Calculated properties

BiPb₂Cd₂As₃ [C2, monoclinic] / optB88-vdW / calculated band-gap energy 0.0 eV
FeSi [Pm-3m], +2% biaxial strain in the (111) plane, other dimensions held / DFT-HSE06 (remark: without LO-TO splitting) / highest optical phonon frequency at Γ 326 1/cm [observed: unstrained FeSi (cubic B20, P213): highest zone-centre phonon 436 cm⁻¹ (Raman scattering)]
Sn₂HfS₆ [P3̄1m, trigonal], at the lattice parameters of HfTi₂S₆ / HSE06+D3(BJ) (remark: without LO-TO splitting) / highest optical phonon frequency at Γ 389 1/cm
GaIn₅P₅As [P3m1, trigonal], under biaxial strain of +2% in the (112̄0) plane / DFT-r2SCAN (remark: without LO-TO splitting) / highest optical phonon frequency at Γ 347 1/cm
NiPtCoW [P1̄, triclinic] / DFT-r2SCAN / cell volume per atom 13 Å³/atom
ordered Hg₀.₇₅Zn₀.₂₅Se₀.₂₅S₀.₅Te₀.₂₅ [Cm, monoclinic] / DFT-r2SCAN / cell volume per atom 27 Å³/atom
SnGaMg₂ [I4/mmm, tetragonal] / DFT-HSE06 / Debye temperature from elastic constants 203.2 K
AlB2-type Ga₂Ba / OFR2 / enthalpy of formation -0.5 eV/atom
BiSbSSe2 [P3m1], on the lattice of InSbSSe2 / r2SCAN+D3(BJ) / calculated lowest direct bandgap 0.193 eV
ordered In₀.₅Ga₀.₅P₀.₅Sb₀.₅ [R3m, rhombohedral], [0001] axis strained uniaxially by +2.4% / DFT-PBEsol / density of states N(E) averaged over approximately EF ± 0.2 eV 0.102 states/eV per atom / strain energy Es 4.584 meV per atom / longitudinal stress in uniaxial tension (+) or compression (−) 2.198 GPa
La3LuS6 [P3m1] / PET-OMAD-S+D3(BJ) (machine-learned potential) (remark: doubtful: it relaxed to a cell whose proportions differ from the given one's by over 8%) / enthalpy of formation -2.0 eV/atom
ordered NaIn₀.₅Al₀.₅Se₀.₅S₁.₅ [P1, triclinic] / DD-PBE0 / calculated lowest direct bandgap 4.139 eV
Mo2GaC [P-6m2] / DFT-r2SCAN / density of states N(E) averaged over approximately EF ± 0.2 eV 0.565 states/eV per atom / mean Fermi velocity ⟨vF⟩ 3.868 10⁵ m/s / isotropically averaged Drude plasma energy 4.545 eV / Drude ħω_p (ab-plane component) 5.083 eV / c-axis unscreened plasma energy 3.207 eV / ⟨ρλ⟩ (orientational average) 11.02 10⁻¹⁶ Ω m²
Cu4Si2S4TeSe [Cm] / DFT-r2SCAN / calculated band-gap energy 0.7 eV
Ga₂Ta₃Zr [Fmm2, orthorhombic] / r2SCAN+SOC / cell volume per atom 17 Å³/atom
LaTeF [P4/nmm] / SOGGA (remark: without LO-TO splitting) / highest optical phonon frequency at Γ 263 1/cm
iron diboride [Pmmn, orthorhombic], at the lattice parameters of RuB₂ / DFT-PBEsol / wavenumber of the lowest-lying optical phonon at the Brillouin zone centre (negative if imaginary) 169.4 1/cm
Hf₂ZrS₃Se₃ [P3m1, trigonal] / EV93 / hole effective mass (harmonic mean over directions) 0.345 m_e
CuAgZr₄ [P4/mmm, tetragonal] / EAM (force field) (remark: doubtful: it relaxed to a cell whose proportions differ from the given one's by over 8%) / wavenumber of the lowest-lying optical phonon at the Brillouin zone centre (negative if imaginary) 85.64 1/cm
Pt4AgTiCu4 [Pmmm], at 10 GPa / DFT-r2SCAN / calculated band-gap energy 0.0 eV
NiPtMoTa [Pmmm, orthorhombic] / DFT-PBEsol / Poisson's ratio (Voigt–Reuss–Hill average) 0.308 / longitudinal wave velocity of the polycrystalline aggregate 5.229 km s⁻¹ / polycrystalline shear wave velocity 2.753 km s⁻¹ / Debye temperature from elastic constants 376.8 K
Cd₂MgS₂Te [P3m1, trigonal], under biaxial strain of +1.5% in the (0001) plane / DFT (LDA) / calculated band-gap energy 0.2 eV
PbSi₄O₉ [C2, monoclinic] / DFT-HSE06 / enthalpy of formation -2.6 eV/atom
Zr2MnFeRu4 [I4/mmm] / DFT-HSE06 / enthalpy of formation -0.5 eV/atom